First-principles data

PbSc2RuO6 (space group R3), +1% biaxial strain in the (0001) plane; HSE06 hybrid DFT; calculated energy band gap 1.38 eV
scheelite zirconium orthogermanate; PET-OMAD-S (machine-learned potential); bulk modulus B 218 GPa; vs lab value: bulk modulus 238 GPa (high-pressure angle-dispersive powder X-ray diffraction)
Ta₂HfNbC₂ (space group No. 2); HSE06 hybrid DFT; calculated energy band gap 0.00 eV
AgCuAl2S4 (space group I-42m); r2SCAN meta-GGA (remark: without LO-TO splitting); top zone-centre optical mode 454 cm-1
ZnAgCl3 (space group P-31m); DFT (PBEsol); total (electronic + ionic) dielectric constant 9.0
GaAlAsSb (space group No. 25); DFT (PBEsol) (remark: without LO-TO splitting); top zone-centre optical mode 343 cm-1
NiZnGe (space group No. 74); DFT (PBEsol); formation energy per atom -0.14 eV atom⁻¹
BaLa₂Ga₃ (space group No. 123); r²SCAN+SOC; average volume per atom 29.0 Å^3/atom
ZrV3C4 (space group Pm-3m), on the lattice of ZrTa3C4; DFT (PBEsol); mean density of states in a window of roughly ±0.2 eV centred on EF 0.678 states/eV per atom
Ti₃W₂Al (space group No. 123); HISS; average volume per atom 16.0 Å^3/atom
KNaCdSn (space group F-43m); r2SCAN meta-GGA; average volume per atom 27.0 Å^3/atom
YSeO₃F (space group No. 11), +1.5% uniaxial strain along [100], other dimensions held; r²SCAN+D3(BJ)-ATM; lowest zone-centre optic mode frequency (negative when imaginary) 48.56 cm-1; average ε∞ 2.811; static refractive index n(0) averaged over directions 1.677
GaAl₄N₂P₃ (space group No. 119), -0.8% biaxial strain in the (001) plane; DFT-LDA; E_strain 1.017 meV per atom; average of the two in-plane principal stresses (tension taken as positive) -1.312 GPa
CaYIr₂Al (space group No. 5); DFT (PBEsol); average volume per atom 19.8 Å^3/atom
Be2SeTe (space group I-42d), +1.5% biaxial strain in the (100) plane; r2SCAN meta-GGA; E_strain 3.401 meV per atom; average of the two in-plane principal stresses (tension taken as positive) 1.794 GPa
InAl₂NP₂ (space group No. 119), +0.75% shear strain between [100] and [001]; B3LYP; calculated smallest direct gap 1.550 eV
Sc₂RuAg₂ (space group No. 139); r2SCAN meta-GGA; average volume per atom 17.7 Å^3/atom
Sn₂Pb₅Si (space group No. 156); DFT (PBEsol); mean density of states in a window of roughly ±0.2 eV centred on EF 0.296 states/eV per atom; shear modulus (VRH average) 11.40 GPa; Young's modulus (Voigt–Reuss–Hill average) 30.88 GPa; elastic tensor component C11 50.00 GPa; elastic tensor component C12 28.20 GPa; elastic tensor component C13 25.18 GPa
Pb₂Be₂SSe₃ (space group No. 156); TM; average volume per atom 24.2 Å^3/atom
NbPdGa (space group P-6m2); PET-OMat-S (machine-learned potential); lowest zone-centre optic mode frequency (negative when imaginary) 106.3 cm-1
Ba₃CaZn₄Ge₄ (space group No. 12); DFT (PBEsol); bulk modulus B 48 GPa
hafnium diphosphide (HfP₂) (space group No. 191); WC; mean density of states in a window of roughly ±0.2 eV centred on EF 0.618 states/eV per atom; avg. Fermi velocity vF 7.535 10⁵ m/s
ScInN₂ (space group No. 166); DFT-LDA; electron effective mass 0.40 m_e
MgHgO₂ (space group No. 166), at 4 GPa; HSE06 hybrid DFT; calculated energy band gap 3.12 eV